Simulation summary

Crystal & Space group & System & expt. & Method & Remark & Result \\
\hline
Cs5RbBr6 (cesium rubidium bromide) & P2/m, no. 10 & under uniaxial strain of -2.4% in the [100] direction & - & GGA-PBE & - & longest Br–neighbour distance in the first coordination sphere 4.423 angstrom; mean transverse strain ε_trans 0.737 % \\
ordered Ba0.5Ca0.5Si2 & C2221, no. 20 & (010) plane strained biaxially by +2.25%, remaining dimensions unchanged & - & GGA-PBEsol & - & DOS within ~0.4 eV of EF 0.246 states/eV per atom; E(ε) − E(0) 9.857 meV per atom; mean in-plane stress (negative in compression) 2.951 GPa \\
SrGeCO & R3m & - & - & GGA-PBEsol & - & formation energy 0.17 eV/atom \\
tetragonal SnP & - & (001) plane strained biaxially by -3%, remaining dimensions unchanged & - & PET-MAD-S 1.6 (machine-learned potential) & without LO-TO splitting & highest-frequency Γ mode without LO–TO splitting 285 cm⁻¹ \\
CoCl2 & - & sheet, +1% uniaxial strain in its plane, at right angles to a shortest lattice vector & - & PBE+U & - & valence band maximum below the vacuum level 7.42 eV \\
BaMnGe & P4/nmm & -0.8% biaxial strain in the (001) plane & - & CHGNet 0.3.0 (machine-learned potential) & - & E(ε) − E(0) 0.479 meV per atom; mean in-plane stress (negative in compression) -0.322 GPa \\
ordered In0.5Ga0.5P & R3m, no. 160 & constrained to the InGaAs2 lattice & - & GGA-PBE & - & ⟨dNN⟩ 2.532 angstrom; average P-site bond length (4 nearest neighbors) 2.590 angstrom \\
Fe3Co3PtNi5 intermetallic & Pm, no. 6 & under uniaxial strain of +2.4% in the [001] direction & - & GGA-PBEsol & - & longest Co–neighbour distance in the first coordination sphere 2.709 angstrom; mean transverse strain ε_trans -0.772 % \\
Ni2AlAs (nickel aluminum arsenide) & Pmc21, no. 26 & (100) plane strained biaxially by +1% & - & r²SCAN+rVV10 & - & DOS within ~0.2 eV of EF 0.334 states/eV per atom \\
TiO2 (titanium oxide) & Fd-3m, no. 227 & (001) plane strained biaxially by +1.5% & unstrained TiO2 (anatase, I41/amd): smallest direct gap 3.98 eV (experiment quoted from earlier work) & r²SCAN & - & calculated direct gap Eg,dir 3.746 eV \\
paraelectric LiNbO3 & R-3c & +1.5% biaxial strain in the (0001) plane & unstrained LiNbO3 (R-3c): volume 10.29 Å³/atom (diffraction) & PET-OMAD-S (machine-learned potential) & - & atomic volume 10.8 Å³ per atom \\
TlGaSeTe & Fmmm, no. 69 & - & - & PET-OMAD-S (machine-learned potential) & - & atomic volume 27.6 Å³ per atom \\
Ag2CrGeO5 & P4/nmm, no. 129 & - & - & PBE+U & - & largest single-site spin moment (m_max) 2.740 μB \\
Zn2InAl3O8 (zinc indium aluminum oxide) & R-3m, no. 166 & - & - & r²SCANh & - & calculated direct gap Eg,dir 4.503 eV \\
AlN & - & sheet & - & r²SCAN+D4 & without LO-TO splitting & highest-frequency Γ mode without LO–TO splitting 888 cm⁻¹ \\
B1 PbS & - & - & volume 25.86 Å³/atom (120 K, diffraction) & DFT-LDA & - & atomic volume 24.5 Å³ per atom \\
ordered InSe0.5S0.5 & P-6m2, no. 187 & - & - & DFT-LDA & - & formation energy -0.54 eV/atom \\
WC-type VN & - & - & VN (Fm-3m): volume 8.77 Å³/atom (diffraction) & r²SCAN & - & atomic volume 8.5 Å³ per atom \\
fcc Ru & - & - & - & r²SCAN & - & DOS within ~0.2 eV of EF 1.011 states/eV per atom; Fermi-surface average of vF 7.186 10⁵ m/s \\
ordered In0.5Ga0.5S & P-6m2, no. 187 & - & - & PBE+D3(BJ) & - & atomic volume 23.7 Å³ per atom \\
hexagonal GaP & - & - & GaP (F-43m): highest zone-centre phonon 364.2 cm⁻¹ (far-infrared ellipsometry) & GGA-PBEsol & without LO-TO splitting & highest-frequency Γ mode without LO–TO splitting 366 cm⁻¹ \\
TaTiPd2Si4 & Pm & at 5 GPa & - & GGA-PBE & - & length of lattice vector a 4.750 angstrom; b-axis length 3.661 angstrom; c-axis lattice parameter 6.804 angstrom; D_calc 7.777 g/cm^3; ⟨dNN⟩ 2.478 angstrom; minimum first-shell distance around Pd 2.450 angstrom \\
CuI-V & - & under uniaxial strain of +1% in the [110] direction & unstrained CuI (F-43m): highest zone-centre phonon 133 cm⁻¹ (single crystal, 80 K, Raman) & DFT-LDA & without LO-TO splitting & highest-frequency Γ mode without LO–TO splitting 181 cm⁻¹ \\
WMoS2Se2 & P-3m1, no. 164 & - & WMoS2Se2 (alloy, P63/mmc): optical gap 1.74 eV (nanostructure, UV-Vis absorbance) & HSE & - & calculated electronic band gap 0.83 eV \\